At the DFT (PBEsol) level, CaHf2Ir2 (I4/mmm) shows an elastic stiffness constant C$_{33}$ of 211.7 GPa, an elastic stiffness constant C$_{44}$ of 30.78 GPa, a direction-averaged Drude plasma frequency of 3.629 eV, a ħω_p,ab of 3.319 eV, a Drude plasma frequency for light polarized along c of 4.181 eV and a ρ$_{0λ}$ averaged over transport directions of 16.93 10⁻¹⁶ Ω m².

At the DFT (PBEsol) level, N$_{6}$NbTi$_{2}$V$_{3}$ (R3) shows an elastic stiffness constant C$_{33}$ of 737.4 GPa, an elastic stiffness constant C$_{44}$ of 242.1 GPa, a Poisson's ratio (Voigt–Reuss–Hill average) of 0.224, a polycrystalline longitudinal sound velocity of 9.737 km s⁻¹, an isotropic aggregate V$_{S}$ of 5.809 km s⁻¹ and a Debye characteristic temperature from elastic data of 913.1 K.

At the hybrid DFT (HSE06) level, Au$_{2}$BaSi$_{2}$ (I4/mmm) shows an elastic stiffness constant C$_{33}$ of 149.6 GPa, an elastic stiffness constant C$_{44}$ of 60.39 GPa, a Poisson's ratio (Voigt–Reuss–Hill average) of 0.285, a polycrystalline longitudinal sound velocity of 3.950 km s⁻¹, an isotropic aggregate V$_{S}$ of 2.164 km s⁻¹ and a Debye characteristic temperature from elastic data of 259.8 K.

At the DFT (PBEsol) level, AuGaSe$_{2}$ (I$\bar{4}$2m) shows an elastic stiffness constant C$_{33}$ of 38.53 GPa, an elastic stiffness constant C$_{44}$ of 1.61 GPa and a Poisson's ratio (Voigt–Reuss–Hill average) of 0.358.

At the hybrid DFT (HSE06) level, LaTaNbIr2 (I-4m2) shows an elastic stiffness constant C$_{33}$ of 203.6 GPa, an elastic stiffness constant C$_{44}$ of 52.40 GPa, a Poisson's ratio (Voigt–Reuss–Hill average) of 0.334, a polycrystalline longitudinal sound velocity of 4.396 km s⁻¹, an isotropic aggregate V$_{S}$ of 2.193 km s⁻¹ and a Debye characteristic temperature from elastic data of 265.3 K.

At the optPBE-vdW level, CaSiTeO6 (P312) shows an elastic stiffness constant C$_{33}$ of 139.8 GPa, an elastic stiffness constant C$_{44}$ of 50.39 GPa, a Poisson's ratio (Voigt–Reuss–Hill average) of 0.268, a polycrystalline longitudinal sound velocity of 6.837 km s⁻¹, an isotropic aggregate V$_{S}$ of 3.851 km s⁻¹ and a Debye characteristic temperature from elastic data of 553.8 K.

In experiments on VN (Fm-3m), the Poisson's ratio is 0.256 (film, VRH average of measured elastic constants). According to DFT (r2SCAN), WC-type VN (P-6m2) has an elastic stiffness constant C$_{33}$ of 960.9 GPa, an elastic stiffness constant C$_{44}$ of 282.8 GPa, a maximum zone-centre vibrational frequency of the computational cell of 640.5 1/cm, a Poisson's ratio (Voigt–Reuss–Hill average) of 0.191, a polycrystalline longitudinal sound velocity of 10.71 km s⁻¹ and an isotropic aggregate V$_{S}$ of 6.622 km s⁻¹.

According to DFT (PBEsol), CaCu$_{4}$Pt (P$\bar{6}$m2) has an elastic stiffness constant C$_{33}$ of 246.2 GPa, an elastic stiffness constant C$_{44}$ of 52.01 GPa, a direction-averaged Drude plasma frequency of 4.846 eV, a ħω_p,ab of 4.716 eV, a Drude plasma frequency for light polarized along c of 5.095 eV and a ρ$_{0λ}$ averaged over transport directions of 14.74 10⁻¹⁶ Ω m².